{"formula": "Cd2P2Se6", "sg": "R-3", "xc": "HSE06+D3", "calculated band gap [eV]": 2.30, "measured": "band gap = 2.29 eV"}
{"formula": "Mo2InCsO8", "sg": "R-3", "xc": "HSE06 hybrid DFT", "calculated band gap [eV]": 5.47}
{"formula": "TiBa2OF6", "sg": "Cc", "xc": "GW (G0W0 from r²SCAN)", "calculated band gap [eV]": 7.16}
{"formula": "Bi2IBr", "sg": "C2/m", "xc": "r²SCAN+rVV10", "calculated band gap [eV]": 1.00, "measured": "BiBr0.5I0.5 (alloy, C2/m): band gap = 0.1 eV (77 K, laser ARPES on cleaved)"}
{"formula": "KIr2Ge2", "sg": "I4/mmm", "xc": "r2SCAN meta-GGA", "calculated band gap [eV]": 0.00}
{"formula": "MnAg2Cl4", "sg": "Cmmm", "xc": "HSE06+D3", "calculated band gap [eV]": 3.00}
{"formula": "ZnLiSiPN4", "sg": "I-4", "xc": "HSE06 hybrid DFT", "calculated band gap [eV]": 4.59}
{"formula": "InCdCl3", "sg": "Pnma", "xc": "HSE06 hybrid DFT", "calculated band gap [eV]": 2.92}